{"compound": "Mo5Ge", "space_group": "Cmmm, no. 65", "method": "r2SCAN", "volume [A^3/atom]": 15.4}
{"compound": "Pd3AuSn6", "space_group": "R-3m, no. 166", "method": "PET-OMat-S (machine-learned potential)", "volume [A^3/atom]": 22.9}
{"compound": "NbWCoCu", "space_group": "Pmm2, no. 25", "method": "PBEsol", "volume [A^3/atom]": 13.5}
{"compound": "ZnGeO3", "space_group": "Amm2", "method": "HSE06", "volume [A^3/atom]": 14.4}
{"compound": "CsScSSe", "space_group": "R3m, no. 160", "method": "PBEsol", "volume [A^3/atom]": 26.5}
{"compound": "HfTaSi4C6", "space_group": "Cm, no. 8", "method": "SG4", "volume [A^3/atom]": 11.6}
{"compound": "Hf5PbSe8", "space_group": "C2/m", "system": "+2% biaxial strain in the (100) plane", "method": "r²SCAN+rVV10", "volume [A^3/atom]": 23.7}
{"compound": "C6N4", "space_group": "P2_1/c, no. 14", "system": "at 6 GPa", "method": "HSE06+D3", "volume [A^3/atom]": 12.0}
{"compound": "rocksalt ZnS", "method": "r2SCAN", "volume [A^3/atom]": 16.2, "experimental value": "ZnS (16-layer polytype, P63mc): volume = 19.78 Å³/atom (diffraction)"}
{"compound": "In7N2PAs4", "space_group": "Imm2", "system": "at 3 GPa", "method": "PBEsol", "volume [A^3/atom]": 22.7}
{"compound": "MnCo2InN", "space_group": "P4/mmm, no. 123", "method": "MACE-MPA-0 (machine-learned potential)", "volume [A^3/atom]": 11.7}
{"compound": "PbRuO3", "space_group": "Pnma, no. 62", "system": "at 4 GPa", "method": "r2SCAN", "remark": "doubtful", "volume [A^3/atom]": 12.1}
{"compound": "YbFe2Ge2", "space_group": "I4/mmm", "system": "no spin", "method": "r²SCAN+rVV10", "volume [A^3/atom]": 15.6}
{"compound": "NbCo2Ir", "space_group": "Fm-3m", "method": "LAK", "volume [A^3/atom]": 14.3}
{"compound": "AlTeS", "space_group": "P2_1/c, no. 14", "method": "PBEsol", "volume [A^3/atom]": 22.8}
{"compound": "Y2Al3", "space_group": "Cmcm, no. 63", "method": "PET-OMat-S (machine-learned potential)", "volume [A^3/atom]": 22.5}
{"compound": "IrGe", "space_group": "P63/mmc", "method": "HSE06", "volume [A^3/atom]": 16.0, "experimental value": "IrGe (Pnma): volume = 15.37 Å³/atom (diffraction)"}
{"compound": "B6NP5", "space_group": "Pmm2", "system": "-1.5% biaxial strain in the (001) plane", "method": "GFN1-xTB (tight binding)", "volume [A^3/atom]": 10.7}
{"compound": "Ta2In2O2BrCl7", "space_group": "P1, no. 1", "method": "rev-vdW-DF2", "volume [A^3/atom]": 24.3}
{"compound": "MgPb3TeS2Se", "space_group": "P1", "method": "HSE06", "volume [A^3/atom]": 27.7}
{"compound": "WPt2Co", "space_group": "Cmcm, no. 63", "system": "at 4 GPa", "method": "LDA", "volume [A^3/atom]": 13.4}
{"compound": "CdSnSTe", "space_group": "I-4m2, no. 119", "method": "r2SCAN", "volume [A^3/atom]": 26.3}
{"compound": "NbVTi4Si2C8", "space_group": "Pm", "method": "PET-OMat-S (machine-learned potential)", "volume [A^3/atom]": 12.4}
{"compound": "In3Bi3Te5Se", "space_group": "Cm", "method": "PBEsol", "volume [A^3/atom]": 32.3}
{"compound": "Co2NiCu3Sn2", "space_group": "Pm, no. 6", "system": "-1% strain applied along the [001] axis", "method": "PBEsol", "volume [A^3/atom]": 13.0}
{"compound": "Sn2Cd2Se3Te", "space_group": "C2/m, no. 12", "method": "WC", "volume [A^3/atom]": 25.5}
{"compound": "YPd4Cu2Si", "space_group": "R-3m, no. 166", "system": "under biaxial strain of +0.75% in the (0001) plane", "method": "r2SCAN", "volume [A^3/atom]": 15.3}
{"compound": "Ga4NAs2P", "space_group": "R3m, no. 160", "method": "PBEsol", "volume [A^3/atom]": 19.1}
{"compound": "LaPdPb", "space_group": "P-6m2, no. 187", "method": "SCAN+rVV10", "volume [A^3/atom]": 25.3}
{"compound": "Ag2HgSnS2Se2", "space_group": "Amm2", "method": "r2SCAN", "volume [A^3/atom]": 26.3}
{"compound": "Ti5Ru4Al", "space_group": "P4/mmm, no. 123", "method": "PBEsol", "volume [A^3/atom]": 14.4}
{"compound": "AlIn2GaN4", "space_group": "I-4, no. 82", "method": "PBEsol", "volume [A^3/atom]": 13.0}